PBEsol predicts that PtNiAl2 in Fm-3m has a ρ(300 K) of 10 μΩ-cm.
HSE06 gives RbKAgP in P21/m a theoretical E_gap of 1.8 eV.
HSE06 gives SrCaAuAs in F-43m a C44 of 18.00 GPa, a ν (Hill average) of 0.266, an aggregate compressional wave velocity VP of 3.617 km/s, a polycrystalline transverse sound velocity of 2.042 km/s and a Debye temperature ΘD from the average sound velocity of 228.4 K.
r2SCAN gives YPb2 in Cmcm (+1.5% biaxial strain in the (100) plane, other dimensions held) a DOS near EF (about ±0.2 eV) of 0.449 states/eV per atom.
PET-OMat-S (machine-learned potential) gives CrB-type HfNi a formation energy from the elements of -0.5 eV/atom. Measurements on it find a formation enthalpy of -96.6 kJ/mol, or -0.5006 eV/atom (298 K, direct synthesis calorimetry).
Buckingham (force field) gives anatase titanium dioxide (ε_[001] = +1.6%, uniaxial) a strain energy of 1.474 meV per atom and a stress along the uniaxial loading direction (positive for tension) of 2.587 GPa.
HSE06 gives ScGa2Al2N5 in R3m (biaxially strained by +1% in the (0001) plane) a lattice strain perpendicular to the (0001) planes of -0.450 %.
LDA gives Ca2CdZnSe4 in R3m a formation energy from the elements of -1.1 eV/atom.
PET-OMat-S (machine-learned potential) gives Mn3Fe5 in R32 a V/N of 11 Å^3/atom.
SevenNet-l3i5 (machine-learned potential) predicts that ZrTi2C in Cmmm has a V/N of 16 Å^3/atom.
PBEsol gives Al4N3P in Pm (remark: without LO-TO splitting) a maximum zone-center phonon frequency (no LO-TO splitting) of 718 1/cm.
r2SCAN+SOC gives Hf2Ta3Pt in R-3m a V/N of 19 Å^3/atom.
PBEsol gives BaMg2P2 in I4/mmm (remark: without LO-TO splitting) a maximum zone-center phonon frequency (no LO-TO splitting) of 343 1/cm.
PBEsol predicts that LaGa in P2_1/m has a V/N of 27 Å^3/atom.
r2SCAN gives Cu2CdPbS4 in I-42m a DOS near EF (about ±0.2 eV) of 0.209 states/eV per atom.
optB88-vdW predicts that TiRuCu in I4mm has a formation energy from the elements of -0.3 eV/atom.